Computed values

Q: What does r²SCAN give for intermetallic Sc4AgZnGa2 (R-3m)?
A: The unit cell dimension a is 4.751 Å and the c is 23.27 Å.

Q: What does r²SCAN give for sodium at the cadmium position (Na(Cd)) in wurtz-stannite Cu2CdSiS4 (1 in 4)?
A: The unit cell dimension a is 7.679 Å, the cell parameter along the b axis is 6.417 Å, the c is 6.245 Å, the avg. dopant–NN distance (4 neighbors) is 2.651 Å and the volume change per atom is 0.636 %.

Q: What does r²SCAN give for orthorhombic chromium monoboride?
A: The unit cell dimension a is 2.906 Å, the cell parameter along the b axis is 7.803 Å, the c is 2.902 Å, the volumetric mass density is 6.339 g/cm^3, the avg. NN distance rNN is 1.959 Å and the average distance d_avg from Cr to the 7 nearest atoms is 2.177 Å.
Measurements on it find a = 2.969, b = 7.858, c = 2.932 Å (diffraction, on the paper's own axes) and a density of 6.1 g/cm³ (δ, orthorhombic).

Q: What does r²SCAN give for K3NO3 (I4cm)?
A: The unit cell dimension a is 7.160 Å and the c is 10.37 Å.
In experiments on it, a = 7.269, c = 10.463 Å (diffraction).

Q: What does r²SCAN give for InGa3N4 (indium gallium nitride) (R3m)?
A: The unit cell dimension a is 3.269 Å and the c is 32.28 Å.

Task: estimate the r²SCAN result for indium at the yttrium position (In(Y)) in YZrN2 (yttrium zirconium nitride) (P4/mmm) (1 in 8).
Answer: unit cell dimension a 3.335 Å, c 4.708 Å, avg. dopant–NN distance (6 neighbors) 2.333 Å and volume change per atom -0.783 %

Task: estimate the r²SCAN result for In substituting for Si in Hf2Si (I4/mcm) (1 in 8).
Answer: unit cell dimension a 6.610 Å, c 5.218 Å, avg. dopant–NN distance (10 neighbors) 2.843 Å and volume change per atom 2.528 %

Q: What does GGA-PBEsol give for a sheet of Ge2Si10H3?
A: The unit cell dimension a is 6.666 Å and the out-of-plane distance between the outermost atoms is 13.42 Å.

Q: What does r²SCAN give for intermetallic RuAl5 (I4/mcm)?
A: The unit cell dimension a is 6.392 Å and the c is 9.706 Å.

Task: estimate the r²SCAN result for Zn substituting for Cu in BeCu2I4 (I-42m) (1 in 10).
Answer: unit cell dimension a 6.123 Å, c 11.38 Å, avg. dopant–NN distance (4 neighbors) 2.893 Å and volume change per atom 2.674 %

Q: What does r²SCAN give for In7P5As2 (I-4m2)?
A: The unit cell dimension a is 4.220 Å and the c is 41.69 Å.

Q: What does r²SCAN+D3(BJ) give for arsenic at the sulfur position (As(S)) in TaPt2SSe5 (P3m1) (1 in 4)?
A: The unit cell dimension a is 3.627 Å, the c is 16.76 Å, the avg. dopant–NN distance (3 neighbors) is 2.483 Å and the volume change per atom is -1.047 %.

Q: What does r²SCAN give for Ge substituting for C in 3R beta-CuCNS (R3m) (1 in 13)?
A: The unit cell dimension a is 3.806 Å, the c is 16.43 Å, the average distance from the impurity site to its closest neighbour is 1.673 Å and the volume change per atom is 1.252 %.

Q: What does r²SCAN give for Pd substituting for Au in CaY2Au2CuIn3 (Cm) (1 in 6)?
A: The unit cell dimension a is 7.728 Å, the cell parameter along the b axis is 13.35 Å, the c is 3.867 Å, the avg. dopant–NN distance (9 neighbors) is 2.978 Å and the volume change per atom is -0.419 %.

Q: What does r²SCAN give for Mg2CdZnO4 (magnesium cadmium zinc oxide) (P3m1)?
A: The unit cell dimension a is 3.325 Å and the c is 10.75 Å.

Task: estimate the r²SCAN result for niobium at the tungsten position (Nb(W)) in Fr2WF6 (francium tungsten fluoride) (Fm-3m) (1 in 4).
Answer: unit cell dimension a 9.277 Å, avg. dopant–NN distance (6 neighbors) 1.970 Å and volume change per atom 0.303 %